Calculated properties

DFT-PBEsol run on monoclinic Li2GaScO4 (space group C2/m) finished: formation energy = -2.51 eV atom⁻¹
DFT-PBEsol run on rhombohedral CuGaAl (space group R-3m) finished: average DOS within approximately ±0.2 eV of the Fermi level = 0.287 states/eV per atom
DFT-r2SCAN run on Al6Se5S, sheet finished: mean nearest-neighbor separation = 2.416 Å, thickness between the outermost atoms = 4.912 Å, a-axis length = 3.728 Å, lattice parameter b = 19.35 Å, Al-site bond length averaged over the 4 nearest neighbours = 2.466 Å
PBE+D3 run on rhombohedral InAlPAs (space group R3m), +6.75% shear, axes [1-100] and [0001] finished: calculated E_gap = 0.65 eV
DFT-PBE run on Cs2AuInI6 (space group Pmn21) finished: hole effective mass (harmonic mean over directions) = 0.971 m_e
DFT-PBE run on orthorhombic ordered Hf0.4Ti0.6N (space group Immm) finished: average DOS within approximately ±0.2 eV of the Fermi level = 0.359 states/eV per atom
HSE06@PBE run on monoclinic ordered Sn0.2Ge0.4Si0.4 (space group Cm), under biaxial strain of +1% in the (001) plane finished: calculated smallest direct gap = 1.070 eV
DFT-PBE run on wurtzite ZnS (remark: without LO-TO splitting) finished: maximum zone-center phonon frequency (no LO-TO splitting) = 321 cm^-1; vs measured: ZnS (F-43m): highest zone-centre phonon = 277.5 cm⁻¹ (16 K, Raman scattering)
vdW-DF run on Sr2ZrNbO6 (space group P4/mmm) finished: average DOS within approximately ±0.2 eV of the Fermi level = 0.218 states/eV per atom
PBEsol+D3(BJ) run on monoclinic In4PSb2As (space group Pm) finished: average volume per atom = 30.0 Å^3/atom
DFT-PBE run on hexagonal Au2HgIn (space group P-6m2), external pressure of 0.5 GPa finished: average DOS within approximately ±0.4 eV of the Fermi level = 0.374 states/eV per atom
DFT-PBEsol run on monoclinic ZnSiO3 (space group C2/m) finished: formation energy = -2.18 eV atom⁻¹; vs measured: ZnSiO3 (phase not stated): formation enthalpy = -1260 kJ/mol (298 K)
DFT-PBE run on La2ScAlO6 (space group P4/mmm), at 3 GPa finished: average volume per atom = 12.1 Å^3/atom
DFT-PBEsol run on orthorhombic FeTeS (space group Pmn2_1) (remark: without LO-TO splitting) finished: maximum zone-center phonon frequency (no LO-TO splitting) = 362 cm^-1
DFT-PBE run on orthorhombic BaSr2Ru3O9 (space group Cmmm) finished: formation energy = -1.78 eV atom⁻¹
GW (G0W0@PBE) run on β-SiC finished: calculated smallest direct gap = 5.594 eV; vs measured: smallest direct gap = 6.0 eV (3C, 298 K)
r2SCAN+rVV10 run on monoclinic TiSnS4 (space group P2/m) finished: average DOS within approximately ±0.2 eV of the Fermi level = 0.091 states/eV per atom
DFT (LDA) run on low quartz (SiO2), external pressure of 4.5 GPa finished: a-axis length = 4.697 Å, unit cell dimension c = 5.259 Å, crystal density = 2.979 g cm⁻³, mean nearest-neighbor separation = 1.609 Å, minimum distance from O to its nearest neighbors = 1.609 Å, longest O–neighbour distance in the first coordination sphere = 1.617 Å; vs measured: SiO2 (quartz (low), P3121) at ambient pressure: density = 2.66 g/cm³ (X-ray density); SiO2 (α-quartz, P3121) at ambient pressure: a = 4.913, c = 5.405 Å
MACE-MPA-0+D3(BJ) (machine-learned potential) run on orthorhombic ordered Ge0.25Si0.75O2 (space group Immm) finished: average volume per atom = 8.3 Å^3/atom
DFT-PBEsol run on Mg2ZnO3 (space group Immm), +4.5% biaxial strain in the (001) plane (remark: doubtful) finished: hole effective mass (harmonic mean over directions) = 1.843 m_e
DFT-PBEsol run on ScYAl2O6 (space group R32) finished: crystal density = 4.835 g cm⁻³, mean nearest-neighbor separation = 1.931 Å, a-axis length = 5.191 Å, unit cell dimension c = 12.53 Å, Sc-site bond length averaged over the 3 nearest neighbours = 2.070 Å
DFT-PBE run on trigonal LaYO3 (space group P3m1), under uniaxial strain of -2.25% in the [1-100] direction (remark: doubtful) finished: hole effective mass (harmonic mean over directions) = 1.171 m_e
DFT-PBE run on hexagonal CrSb (space group P6_3/mmc), external pressure of 10 GPa finished: average volume per atom = 18.4 Å^3/atom; vs measured: CrSb (P63/mmc) at ambient pressure: volume = 19.88 Å³/atom (diffraction)
DFT-PBEsol run on orthorhombic CoNi2RhAl4 (space group Pmmm) finished: average DOS within approximately ±0.2 eV of the Fermi level = 0.512 states/eV per atom
rev-vdW-DF2 run on monoclinic PbWSe4 (space group P2/m), in the SnWSe4 lattice finished: average DOS within approximately ±0.2 eV of the Fermi level = 0.364 states/eV per atom
PET-OMAD-S (machine-learned potential) run on tetragonal ordered Sn0.0625Ge0.0625Si0.875 (space group P-42m) finished: C44 = 55.90 GPa, Poisson's ratio (Hill) = 0.267, empirical Vickers hardness estimate = 6.851 GPa, isotropic aggregate V_P = 7.012 km s⁻¹, polycrystalline shear wave velocity = 3.956 km s⁻¹, elastic-constant Debye temperature T_D = 475.4 K
DFT-PBEsol run on orthorhombic In2GaP3 (space group Imm2), +6.75% shear, axes [010] and [001] finished: mean nearest-neighbor separation = 2.414 Å, minimum distance from P to its nearest neighbors = 2.330 Å, longest P–neighbour distance in the first coordination sphere = 2.576 Å
DFT-PBEsol run on ordered W0.5Mo0.5Se2, sheet, biaxial in-plane strain ε = -0.5% finished: mean nearest-neighbor separation = 2.514 Å, thickness between the outermost atoms = 3.350 Å, minimum distance from W to its nearest neighbors = 2.515 Å, longest W–neighbour distance in the first coordination sphere = 2.519 Å
PW91 run on SnGe (space group P63mc), at 6 GPa (remark: doubtful: it includes the strain energy of another functional's geometry) finished: ΔH relative to Pmma = -18.33 meV per atom
DFT-PBEsol run on tetragonal FePdNiPt (space group P4/mmm), under biaxial strain of -1.2% in the (001) plane finished: a-axis length = 3.730 Å, unit cell dimension c = 7.436 Å, crystal density = 13.36 g cm⁻³, mean nearest-neighbor separation = 2.567 Å, minimum distance from Ni to its nearest neighbors = 2.542 Å, longest Ni–neighbour distance in the first coordination sphere = 2.637 Å
DFT-PBEsol run on monoclinic SnZn2O3 (space group Cm) finished: average volume per atom = 14.6 Å^3/atom
rev-vdW-DF2 run on trigonal TaSbCl (space group P3m1), external pressure of 8 GPa finished: average DOS within approximately ±0.2 eV of the Fermi level = 0.431 states/eV per atom, avg. Fermi velocity v_F = 5.525 10⁵ m/s